First-principles data

PBE0@PBE run on LiNbO3-type MgSnO₃ finished: theoretical lowest direct band-gap energy E_dir = 4.840 eV
PBE run on WCrO4 (Immm) finished: formation enthalpy = -2.05 eV per atom
HSE06 run on MgCdSc₄O₈ (F4̄3m, no. 216) finished: theoretical lowest direct band-gap energy E_dir = 5.335 eV
PBEsol run on GaAlS₃ (Pmn2₁, no. 31) (remark: without LO-TO splitting) finished: maximum zone-center phonon frequency (no LO-TO splitting) = 562 cm⁻¹
PBE run on LaCa (P4/mmm, no. 123) finished: frequency of the lowest Γ-point optical mode (negative values denote imaginary frequencies) = 104.3 cm⁻¹
rev-vdW-DF2 run on Sr₂Zr₂Se₃Te₃ (Amm2, no. 38) finished: density of electronic states g(E) within roughly 0.2 eV on either side of the Fermi level = 0.211 states/eV per atom
PBE run on Sr₃MnP₃ (Cmce, no. 64) finished: maximum site-projected spin moment = 2.880 μ_B
MACE-MPA-0 (machine-learned potential) run on Pb₅STe₄ (I4/mmm, no. 139), (001)-plane biaxial strain: -1% finished: V/N = 33.3 Å³/atom
PBE run on MgGeO₃ (I4/mcm, no. 140), at 7.5 GPa finished: V/N = 9.6 Å³/atom; vs observed: MgGeO3 (C2/c) at ambient pressure: volume = 10.88 Å³/atom (293 K, diffraction)
LDA run on Ti₂SeS (Pmm2, no. 25), (010)-plane biaxial strain: +1.2% finished: a-axis lattice constant = 3.284 angstrom, unit cell dimension b = 3.243 angstrom, c = 5.748 angstrom, density ρ = 5.609 g cm⁻³, mean nearest-neighbour (NN) spacing = 2.481 angstrom, minimum first-shell coordination distance d_min of S = 2.458 angstrom
PBEsol run on orthorhombic PdSn, (100)-plane biaxial strain: +1% (remark: doubtful) finished: E(ε) − E(0) = 1.317 meV/atom
PBE run on In2O3 (Pbcn) finished: theoretical bandgap energy = 0.76 eV; vs observed: In2O3 (Ia-3): band gap = 2.8 eV (indirect)